Computed values

tetragonal GdOCl (space group No. 129), under uniaxial strain of -1.5% in the [001] direction | HSE06 | net magnetic moment: 2.3 μB/atom
tetragonal ZrTi4Co (space group No. 123) | HSE06 | net magnetic moment: 0.1 μB/atom
CdMgS2 (space group I-42d), on the lattice of PbMgS2 | GGA-PBEsol | hole mass (harmonic mean over directions): 0.478 m_e
hexagonal Hf2InP (space group No. 194), +1.5% biaxial strain parallel to (0001), zero out-of-plane strain | GGA-PBEsol | computed band gap: 0.0 eV
tetragonal LiCa2AlSe4 (space group No. 82) | PET-MAD-S 1.6 (machine-learned potential) (remark: without LO-TO splitting) | highest zone-center phonon frequency: 351 cm-1
hexagonal In2ZrC (space group No. 194) | LDA | lowest optical phonon at the zone centre (negative if imaginary): 36.00 cm⁻¹
Cr3WB4 (space group Pc), +1.2% biaxial strain in the (001) plane | MGGAC | density of states within about 0.4 eV of the Fermi level: 0.545 states/eV per atom
orthorhombic Cs2O (space group No. 58) | r²SCAN | energy relative to the R-3m structure: 58.37 meV/atom
tetragonal Ti5Co4Ag (space group No. 123) | EAM (force field) (remark: doubtful: it relaxed to a cell whose proportions differ from the given one's by over 8%) | volume: 15 Å³/atom
monoclinic Y2Pt6Al (space group No. 12), under biaxial strain of +1.5% in the (001) plane | MVS | density of states within about 0.2 eV of the Fermi level: 0.391 states/eV per atom
orthorhombic Mg2BiPO6 (space group No. 63) | GGA-PBEsol | computed smallest direct gap: 3.652 eV
orthorhombic CaPdSn2 (space group No. 63), lattice fixed to that of BaPdSn2 | HSEsol | computed band gap: 0.0 eV
orthorhombic TiTe3Se (space group No. 40) | PBEsol+DMFT | largest lasting moment of a d shell in the paramagnet: 0.131 μB | largest instantaneous moment of a d shell: 1.575 μB | mass enhancement of the quasiparticles: 1.108
hexagonal ZnTe (space group No. 194) | r²SCAN | volume: 24 Å³/atom; vs experiment: ZnTe (F-43m): volume 28.22 Å³/atom (diffraction)
POI3 (space group Pmn21) | MVS | hole mass (harmonic mean over directions): 1.376 m_e
monoclinic CrPt5 (space group No. 6), lattice fixed to that of CrAu5 | GGA-PBEsol | mean distance to the nearest neighbour: 2.757 Å | mean distance from the Pt site to its 12 nearest neighbours: 2.877 Å
orthorhombic ordered SnS0.75Se0.25 (space group No. 38), lattice fixed to that of Pb4S3Se | HSE06 | computed smallest direct gap: 1.239 eV; vs experiment: SnS0.75Se0.25 (alloy, orthorhombic, Pnma): smallest direct gap 1.2 eV (film, UV-Vis transmission)
trigonal Cu2C2N2SeS (space group No. 156) | vdW-DF3-opt1 | volume: 18 Å³/atom
tetragonal Cr5B3 (space group No. 140), under 12 GPa | r2SCAN-L | density of states within about 0.4 eV of the Fermi level: 0.780 states/eV per atom
triclinic Zn2HgTe3 (space group No. 1), under uniaxial strain of -1.2% in the [001] direction | SevenNet-l3i5+D3(BJ) (machine-learned potential) | energy relative to the unstrained cell: 0.498 meV/atom | uniaxial stress, positive in tension: -0.489 GPa
tetragonal SnGe2SiSe8 (space group No. 81) | MACE-MPA-0 (machine-learned potential) (remark: without LO-TO splitting) | highest zone-center phonon frequency: 377 cm-1
CsRbLa2O4 (space group P-6m2) | GGA-PBEsol | volume: 20 Å³/atom
monoclinic PbCaFeN2 (space group No. 12) | PET-OMat-S (machine-learned potential) | lowest optical phonon at the zone centre (negative if imaginary): 50.86 cm⁻¹
cubic Rb2MgHgF6 (space group No. 225) | GW (G₀W₀@HSE06) | computed smallest direct gap: 7.216 eV